Simulation summary

| Crystal | Symmetry | System | Theory | V/N [Å³/atom] | observed |
|---|---|---|---|---|---|
| cesium lead fluoride (CsPbF3) | Amm2, No. 38 | - | r2SCAN+rVV10 | 22 | CsPbF3 (Pm-3m): volume 22.12 Å³/atom (diffraction) |
| zinc metatitanate (ZnTiO3) | P21/c, No. 14 | - | r2SCANh | 10 | - |
| As5K2Rh2Zn4 | I4/mmm, No. 139 | - | r2SCAN meta-GGA | 22 | - |
| GeSe | P63mc | - | HSEsol | 32 | GeSe (Pnma): volume 22.91 Å³/atom (diffraction) |
| aluminum nitride (AlN) | F-43m, No. 216 | - | HSE06 hybrid DFT | 10 | AlN (P63mc): volume 10.43 Å³/atom (diffraction) |
| iron(II) titanate (FeTiO3) | P-1, No. 2 | - | r2SCAN+U | 11 | FeTiO3 (R-3): volume 10.53 Å³/atom (diffraction) |
| Al2C | R-3m, No. 166 | - | r2SCAN+D4 | 13 | - |
| Ag2Al2SSe3 | C2, No. 5 | - | r2SCAN meta-GGA | 24 | - |
| BaWO4 | I41/amd | - | r2SCAN meta-GGA | 19 | - |
| molybdenum trioxide (MoO3) | Cmcm, No. 63 | no spin | HSE06 hybrid DFT | 14 | MoO3 (Pnma): volume 12.69 Å³/atom (diffraction) |
| RuSTe | P213, No. 198 | - | r2SCAN+rVV10 | 18 | - |
| Cd3(AsO4)2 | P21/c | - | r2SCAN meta-GGA | 14 | volume 13.91 Å³/atom (diffraction) |
| Sc4ZrP5 | P63/mmc | - | DFT (PBEsol) | 18 | - |
| SrWON2 | Pna21 | - | rev-vdW-DF2 | 13 | - |
| Ag3Pd4Zn | P4/mmm, No. 123 | - | r2SCAN meta-GGA | 16 | - |
| Br3K5O2 | Pcca, No. 54 | - | r2SCAN+rVV10 | 29 | - |
| Si6TaW2 | C222, No. 21 | - | r2SCAN meta-GGA | 14 | - |
| C3Ta4 | C2/m, No. 12 | - | r2SCAN meta-GGA | 12 | - |
| TiMn20Si7 | R-3 | - | r2SCAN meta-GGA | 11 | - |
| stannite Cu2ZnGeSe4 | I-42m | - | r2SCAN meta-GGA | 22 | volume 21.73 Å³/atom (diffraction) |
| rhombohedral barium titanate | - | - | r2SCAN meta-GGA | 13 | volume 12.84 Å³/atom (diffraction) |
| ZnZr2 | I4/mmm, No. 139 | - | r2SCAN meta-GGA | 20 | - |
| AsGe2Te2 | R3m, No. 160 | - | rev-vdW-DF2 | 26 | - |
| Au3HP4Si4 | P3m1, No. 156 | - | r2SCAN meta-GGA | 19 | - |